compound & symmetry & case & theory & remark & result & measured \\
\hline
orthorhombic TiP$_{2}$S$_{6}$ & #43 & - & PBEsol & - & cell volume per atom 26 Å^3/atom & volume = 24.13 Å³/atom (diffraction) \\
Sb2S3 & R-3m & - & PET-MAD-S 1.6+D3(BJ) (machine-learned potential) & - & cell volume per atom 24 Å^3/atom & Sb2S3 (Pnma): volume = 24.37 Å³/atom (diffraction) \\
monoclinic HfZr$_{4}$NbN$_{6}$ & #8 & biaxially strained by -3% in the (001) plane & optB86b-vdW & - & electronic density of states near the Fermi level (within about 0.4 eV) 0.321 states/eV per atom & - \\
SnSb$_{2}$S$_{2}$Te$_{2}$ & - & 2D form, in-plane ε$_{xx}$ = ε$_{yy}$ = +1% & revPBE & doubtful & E$_{vac}$ − E$_{CBM}$ 4.2 eV & - \\